Computed values

HfTaVSi6 in P2 / MACE-MPA-0 (machine-learned potential) / atomic volume: 14.5 Å³ per atom
YLuO3 in R-3c / GGA-PBE / atomic volume: 14.0 Å³ per atom
SiGe2N4 in P21/m, +1% equibiaxial strain in (010) / PET-OMat-S (machine-learned potential) / atomic volume: 12.2 Å³ per atom
Ru3Sb in Pmmn / GGA-PBEsol / atomic volume: 14.8 Å³ per atom
B2 MgY in Pm-3m, starting model isostructural with CsCl / revPBE / atomic volume: 28.1 Å³ per atom [measured: volume 27.65 Å³/atom (diffraction)]
GeNbAsO6 in P312 / SCAN / atomic volume: 12.2 Å³ per atom
CuPt-ordered InGaSb2, -2% equibiaxial strain in (0001) / DFT-LDA / atomic volume: 29.9 Å³ per atom
MgB2ZrO6 in R-3 / GGA-PBE / atomic volume: 10.2 Å³ per atom
Ta4NbC5 in I4/mmm, at 8 GPa / PET-OMAD-S (machine-learned potential) / atomic volume: 10.7 Å³ per atom
Cs2SnBrClI4 in I4mm / DFT-LDA / atomic volume: 35.7 Å³ per atom
MgAl2 in Cmmm / r²SCAN / atomic volume: 17.8 Å³ per atom
RuB4 in Pnnm, -1.2% uniaxial strain along [100] / PET-OMAD-S (machine-learned potential) / atomic volume: 8.1 Å³ per atom
Sr2ZrRuO6 in I4/m, +2.4% uniaxial deformation along [001] / GGA-PBEsol / atomic volume: 12.9 Å³ per atom
Na2SrSnO4 in P-6m2 / PET-MAD-S 1.6+D3(BJ) (machine-learned potential) / atomic volume: 15.6 Å³ per atom
HfWO4 in P21 / PET-OMat-S (machine-learned potential) / atomic volume: 11.7 Å³ per atom
aluminum arsenide / GGA-PBE / atomic volume: 23.6 Å³ per atom [measured: volume 22.67 Å³/atom (diffraction)]
SnMoS4 in P-6m2, +4.5% uniaxial deformation along [0001] / DFT-LDA / atomic volume: 19.5 Å³ per atom
Ba2NaOsO6 in Fm-3m / GGA-PBE / atomic volume: 14.6 Å³ per atom [measured: volume 14.23 Å³/atom (diffraction)]
B6N5P in P-62m, P = 6 GPa / GFN1-xTB (tight binding) / atomic volume: 8.5 Å³ per atom
δ-tungsten mononitride in P-6m2, +1% equibiaxial strain in (0001) / PET-MAD-S 1.6 (machine-learned potential) / atomic volume: 10.3 Å³ per atom [measured: unstrained WN (P-6m2): volume 10.23 Å³/atom (diffraction)]
aluminum, initial structure: fcc / r²SCAN+rVV10 / atomic volume: 15.8 Å³ per atom [measured: volume 16.41 Å³/atom (diffraction)]
B2PAs in Pm / GGA-PBEsol / atomic volume: 12.6 Å³ per atom
CrB-type calcium monosilicide, P = 6 GPa / GGA-PBEsol / atomic volume: 21.1 Å³ per atom [measured: CaSi (Cmcm) at ambient pressure: volume 24.22 Å³/atom (diffraction)]
Pb4SSe2Te in Cm / GGA-PBEsol / atomic volume: 28.9 Å³ per atom
hcp silver in P63/mmc / MACE-MPA-0 (machine-learned potential) / atomic volume: 18.0 Å³ per atom [measured: volume 17.81 Å³/atom (diffraction)]
PtBiSb in R3, -1% equibiaxial strain in (0001) / GGA-PBE / atomic volume: 25.2 Å³ per atom
B2TaNbO8 in I-4m2, -1% uniaxial deformation along [110] / DFT-LDA / atomic volume: 8.6 Å³ per atom
rock-salt cesium chloride in Fm-3m / r²SCAN / atomic volume: 43.0 Å³ per atom [measured: volume 43.24 Å³/atom (diffraction)]
In3GaAlP5 in Cm / GGA-PBE / atomic volume: 24.0 Å³ per atom
InScN2 in R3m / PET-OMat-S (machine-learned potential) / atomic volume: 15.4 Å³ per atom
Al2BAs3 in P3m1 / GGA-PBE / atomic volume: 20.3 Å³ per atom
GaGe in P63/mmc / AM05 / atomic volume: 19.1 Å³ per atom